Calculated properties

| Crystal | Space group | Case | Method | Result | expt. |
|---|---|---|---|---|---|
| KLaO6Sn2 | #123 | +2.4% biaxial (001) strain at constant perpendicular cell length | PBEsol | theoretical E_g 0.89 eV | - |
| Bi2Sb | #12 | uniaxial [001] strain of +2% | PBEsol | cell volume per atom 32.9 Å3/atom | - |
| Ba4Br6O | #186 | - | PBE | cell volume per atom 35.1 Å3/atom | - |
| AsB2Ga2N3 | #25 | at 3 GPa | HSE06@PBE | theoretical E_g 1.28 eV | - |
| layered hexagonal NSc | - | - | GW (G₀W₀@PBE) | theoretical E_g 1.63 eV | NSc (rock salt, Fm-3m): band gap = 1.2 eV (ARPES) |
| Sn2WMoS8 | Pmm2 | - | rVV10 | distance from Sn to its farthest first-shell neighbor 2.838 Å | - |
| GaNbO4 | #65 | (001) biaxial strain, ε = +1.5% | HSE06@PBE | theoretical direct gap E_g,dir 3.436 eV | - |
| NaAsS2 | R-3m | at 4.5 GPa | PBE+D3 | incompressibility 71 GPa | - |